First-principles data

When unstrained NiSi (Pnma) is measured, the band gap is 0 eV (a metal, no gap). Within r²SCAN, MnP-type nickel monosilicide (Pnma) (+2.4% isotropic strain within the (100) plane) is found to have a calculated band gap of 0.00 eV.

Al4NbRu5 (P4/m) (strained +3% in shear between [110] and [001]) was studied in GGA-PBEsol, where its calculated band gap equals 0.00 eV.

In2SeS (P-6m2) (-1.5% isotropic strain within the (0001) plane) was studied in PBE0@PBE, where its calculated band gap equals 2.14 eV.

Within r²SCAN, Be2YNbSi2 (P-3m1) (under biaxial strain of +2% in the (0001) plane, other dimensions fixed) is found to have a calculated band gap of 0.00 eV.

SnSiO4 (P21/c) was studied in GGA-PBEsol, where its calculated band gap equals 1.99 eV.

MgPbO2 (P4mm) was studied in DFT-LDA, where its calculated band gap equals 1.62 eV.

SrPbZrTiO6 (Pmm2) was studied in SCAN, where its calculated band gap equals 2.83 eV.

W2Mo2S7Se (P3m1) (under an applied pressure of 0.5 GPa) was studied in HSE06@PBE, where its calculated band gap equals 1.27 eV.